First-principles data

Calculations on InAlTe2 (space group #140) with optB86b-vdW yield a calculated energy band gap of 0.00 eV.

With r²SCAN, we obtain for wurtzite HgTe (space group P63mc) a bulk modulus B of 40 GPa. Experimentally, HgTe (F-43m) has a bulk modulus of 42.2 GPa (quoted from Landolt-Börnstein).

With HSE06, we obtain for Nb4Ru4CN3 (space group #25) (remark: doubtful: it includes the strain energy of another functional's geometry) a configurational energy (I4mm ordering taken as zero) of -3.659 meV per atom.

Calculations on SrGe3Te4 (space group #6) (using the BaGe3Te4 cell parameters) with HSE06 yield a calculated energy band gap of 0.91 eV.

Calculations on Ge9C7 (space group P3m1) with rev-vdW-DF2 yield a formation energy of 0.72 eV per atom.

With GGA-PBEsol, we obtain for mercury tetraborate (space group #63) a formation energy of -2.11 eV per atom.

With GGA-PBEsol, we obtain for CaMg6La (space group #187) an atomic volume of 26.5 Å3/atom.

Calculations on Au3InBi (space group P3m1) with HSEsol yield a density of states within about 0.2 eV of the Fermi energy of 0.294 states/eV per atom.

With HSE06+D3, we obtain for C16H28N2S2Zn (space group #5) an atomic volume of 9.4 Å3/atom.

With MACE-MPA-0 (machine-learned potential), we obtain for Zr2Co2Ni (space group #71) (biaxial ε∥ = +1.6%, (001) plane) an atomic volume of 15.5 Å3/atom.

Calculations on Pb2Sn2HgS5 (space group #8) (biaxial ε∥ = +1.5%, (001) plane) with GGA-PBEsol (remark: doubtful: the gap is so narrow that the bands may be inverted) yield a CBM effective mass of 0.28 mₑ.

Calculations on paraelectric lithium tantalate (sheared by +4.5% between the [0001] and [1-100] axes) with HSE06 yield a calculated energy band gap of 4.72 eV. Experimentally, unstrained LiTaO3 (R3c) has a band gap of 4.7 eV.

With evGW@r²SCAN, we obtain for Cs2AgBiCl6 double perovskite (space group Fm-3m) (-2.25% biaxial strain in the (001) plane) a calculated energy band gap of 3.81 eV. In experiments on unstrained Cs2AgBiCl6 (double perovskite, Fm-3m), the band gap is 2.77 eV.

Calculations on Sc4PSeS2 (space group #74) (Imma ordered phase, 62% dissimilar pairs) with TASK yield a calculated energy band gap of 0.00 eV.

Calculations on CaCuAs (space group P4/nmm) with LDA yield a density of states within about 0.2 eV of the Fermi energy of 0.097 states/eV per atom.

Calculations on Au3AgIn5 (space group I-4m2) with PET-OMat-S (machine-learned potential) yield a bulk modulus B of 54 GPa.

With GGA-PBEsol, we obtain for CrNb2CN2 (space group #164) an atomic volume of 10.0 Å3/atom.

With PET-OMAD-S (machine-learned potential), we obtain for R-phase NiTi (space group #147) (biaxial ε∥ = +1%, (0001) plane) an atomic volume of 13.2 Å3/atom. As measured, unstrained NiTi (P-3) has a volume of 13.66 Å³/atom (diffraction).

With optPBE-vdW, we obtain for C2N2S3 (space group Pnma) (at 6 GPa) a harmonic average of the effective mass of holes over crystal directions of 1.817 mₑ.

Calculations on Pd8Ni3Pt (space group #1) (+0.8% axial strain in the [100] direction) with EAM (force field) yield an atomic volume of 14.0 Å3/atom.

Calculations on HfCoSi (space group #62) with mBEEF yield a density of states within about 0.4 eV of the Fermi energy of 0.645 states/eV per atom.

Calculations on Cd6S2Se3Te (space group #6) with LDA (remark: doubtful: it includes the strain energy of another functional's geometry) yield a formation energy of -0.52 eV per atom.

With HSE06, we obtain for TlSnSbBr6 (space group #149) a calculated minimum direct band gap of 2.798 eV.

Calculations on CdZrSi2O7 (space group C2) with r²SCAN yield a CBM effective mass of 0.56 mₑ.